First-principles data

## RbScPH (P63mc)
mBEEF results
remark: doubtful
hole mass (harmonic mean over directions): 2.217 m_e

## TaWSi2C4 (P3m1)
DFT (r2SCAN) results
remark: without LO-TO splitting
highest zone-center phonon frequency: 825 cm-1

## Ta3Sn (Pm-3n), -0.5% uniaxial strain along [111]
PET-OMAD-S (machine-learned potential) results
energy relative to the unstrained cell: 0.120 meV/atom
uniaxial stress, positive in tension: -0.500 GPa

## Rb<sub>3</sub>AsSe<sub>4</sub> (I-43m, #217)
hybrid DFT (HSE06) results
formation energy: -0.90 eV/atom

## NbRuAl<sub>2</sub> (P4/mmm, #123)
DFT (r2SCAN) results
formation energy: -0.57 eV/atom

## Mg<sub>2</sub>Cd<sub>3</sub>HgTe<sub>6</sub> (P3m1, #156)
DFT-PBEsol results
formation energy: -0.49 eV/atom

## BaSrCdB<sub>2</sub>O<sub>6</sub> (Cm, #8)
r2SCAN+D3(BJ) results
formation energy: -2.73 eV/atom

## InS (indium monosulfide) (Pnnm, #58), (001)-plane biaxial strain: +1%
DFT-PBEsol results
volume: 23.4 Å³/atom
measured: unstrained InS (Pnnm): volume = 23.29 Å³/atom (diffraction)

## Sc<sub>4</sub>Cu<sub>3</sub>Ag (Im-3m, #229)
DFT (r2SCAN) results
remark: doubtful: it includes the strain energy of another functional's geometry
energy of mixing from ScAg and ScCu in the Pm-3m structure: 21.27 meV/atom

## TiNb2Al9 (Fmmm), at 2.5 GPa
r2SCAN+SOC results
volume: 15.4 Å³/atom

## Cd2MgHg2ZnS6 (Cm), -1% biaxial strain in the (001) plane
DFT-PBEsol results
lowest optical phonon at the zone centre (negative if imaginary): 23.87 cm⁻¹

## Ni2Ru3 (R-3m)
DFT (r2SCAN) results
density of states within about 0.2 eV of the Fermi level: 1.395 states/eV per atom